{"compound": "Ga3Al2P3As2", "space_group": "R3m, no. 160", "system": "+3% shear strain between [0001] and [1-100]", "method": "PET-OMAD-S+D3(BJ) (machine-learned potential)", "E_strain [meV/atom]": 2.101, "shear stress [GPa]": 1.067}
{"compound": "WMoS2Se2", "space_group": "P-6m2, no. 187", "system": "+1% uniaxial strain along [1-100]", "method": "GW (G0W0 from PBE)", "remark": "doubtful", "computed bandgap [eV]": 1.24, "experiment": "WMoS2Se2 (alloy, P63/mmc): optical gap = 1.74 eV (nanostructure, UV-Vis absorbance)"}
{"compound": "BaSrHf2O6", "space_group": "P4/mmm", "system": "+1% biaxial strain in the (100) plane", "method": "GGA-PBEsol", "E_strain [meV/atom]": 3.186, "mean in-plane stress σ_∥ (positive = tensile) [GPa]": 3.810}
{"compound": "In3B3P5As", "space_group": "P3m1, no. 156", "method": "GGA-PBE", "lattice parameter a [Å]": 3.695, "c-axis length [Å]": 19.14, "crystallographic density D_x [g/cm^3]": 4.451, "nearest-neighbor distance averaged over all atoms [Å]": 2.194, "smallest first-neighbour distance of phosphorus [Å]": 1.960, "longest P–neighbour distance in the first coordination sphere [Å]": 2.493}
{"compound": "ScGaAlN3", "space_group": "I4mm", "system": "-1% biaxial strain in the (001) plane", "method": "GGA-PBEsol", "m_h* (harmonic average over directions) [m_e]": 0.295, "E_strain [meV/atom]": 2.391, "mean in-plane stress σ_∥ (positive = tensile) [GPa]": -3.825}
{"compound": "MoAlN2", "space_group": "P4/mmm", "method": "PET-OMAD-S (machine-learned potential)", "C44 [GPa]": 48.69, "Voigt-Reuss-Hill Poisson ratio ν_VRH": 0.356, "polycrystalline longitudinal sound velocity [km s⁻¹]": 8.146, "polycrystalline transverse sound velocity [km s⁻¹]": 3.855, "Debye temperature from elastic constants [K]": 613.7}
{"compound": "ε-indium monoselenide", "method": "PET-OMat-S+D3(BJ) (machine-learned potential)", "lowest q = 0 optical phonon frequency ν_opt (minus sign if imaginary) [cm-1]": 19.34}
{"compound": "V2CrTa3C6", "space_group": "C2/m, no. 12", "system": "+2.4% biaxial strain in the (100) plane", "method": "GGA-PBEsol", "lattice parameter a [Å]": 9.838, "b lattice parameter [Å]": 3.135, "c-axis length [Å]": 8.776, "crystallographic density D_x [g/cm^3]": 10.43, "nearest-neighbor distance averaged over all atoms [Å]": 2.136, "smallest first-neighbour distance of chromium [Å]": 2.110}
{"compound": "LiSbSe2", "space_group": "Cmme", "method": "r²SCAN", "ΔH_f [eV atom⁻¹]": -0.69}
{"compound": "In2GaP3", "space_group": "Cc, no. 9", "method": "MACE-MPA-0 (machine-learned potential)", "K_0 [GPa]": 72}
{"compound": "NbMo", "space_group": "Pm-3m", "method": "rSCAN", "ΔH_f [eV atom⁻¹]": -0.14}
{"compound": "RuFe3N", "space_group": "C2", "method": "r2SCAN+rVV10", "net magnetic moment μ [Bohr magnetons per atom]": 1.59}